DFT results

Formula & Symmetry & Case & measured & Functional & Cell volume per atom [Å3/atom] \\
\hline
Lu2AgP2O & C2/m & - & - & DFT-PBEsol & 17.1 \\
SnHfS$_2$ & R-3m & - & - & hybrid DFT (HSE06) & 23.7 \\
InGa$_5$N$_6$ & P3m1 & - & - & DFT (r2SCAN) & 12.0 \\
RhNi$_3$Mn$_2$Sc$_2$ & Fmmm & - & - & DFT (r2SCAN) & 14.2 \\
Au$_4$Pd$_2$La & I4/mmm & - & - & DFT-PBEsol & 18.6 \\
ordered Ba$_{0.25}$Ca$_{0.75}$HN & I4mm & - & - & DFT (r2SCAN) & 13.2 \\
scheelite-type ZrSiO$_4$ & - & - & volume = 10.09 Å³/atom (diffraction) & rigid-ion Morse (force field) & 9.9 \\
ordered Cs$_{1.5}$Rb$_{0.5}$PdTe$_2$ & C2 & under 2 GPa & - & DFT-PBEsol & 33.8 \\